When Pd$_2$HgAg [C2/m] (-1% biaxial strain in the (010) plane) is calculated with r²SCAN, the average volume per atom is 16.7 Å^3/atom.

We ran LAK on PbSn$_4$Se$_5$ [I4/mmm] (+1.6% biaxial strain in the (001) plane) and found that its average volume per atom is 31.3 Å^3/atom.

When AuBiSe$_2$ [P3m1] is calculated with PBE+D3(BJ), the average volume per atom is 28.8 Å^3/atom.

When Co2FeAl [Cmmm] is calculated with EAM (force field), the average volume per atom is 12.2 Å^3/atom.

When vanadium diselenide [Pa$\bar{3}$] is calculated with PBE+D3(BJ), the average volume per atom is 19.4 Å^3/atom.

We ran PET-OMat-S (machine-learned potential) on TiWO5 [Pm] and found that its average volume per atom is 13.4 Å^3/atom.

We ran SevenNet-0 (machine-learned potential) on antiperovskite Cr3GaN [Pm-3m] and found that its average volume per atom is 11.2 Å^3/atom.

When carbon dioxide [P6$_4$22] is calculated with rev-vdW-DF2, the average volume per atom is 8.3 Å^3/atom. In the lab, CO2 (Pa-3) shows a volume of 14.82 Å³/atom (150 K, diffraction).

When palladium monosilicide [P2$_1$3] is calculated with r²SCAN, the average volume per atom is 14.2 Å^3/atom. When PdSi (Pnma) is measured, the volume is 14.65 Å³/atom (diffraction).

We ran r²SCAN on Cu$_2$CrSnS$_4$ [I$\bar{4}$2m] (remark: doubtful) and found that its average volume per atom is 20.2 Å^3/atom.

We ran r²SCAN on ordered Ta$_{0.75}$Nb$_{0.25}$C [C2/m] and found that its average volume per atom is 11.2 Å^3/atom.

We ran PET-OMAD-S (machine-learned potential) on InLiH2F2 [R3m] (at 2 GPa) and found that its average volume per atom is 10.6 Å^3/atom.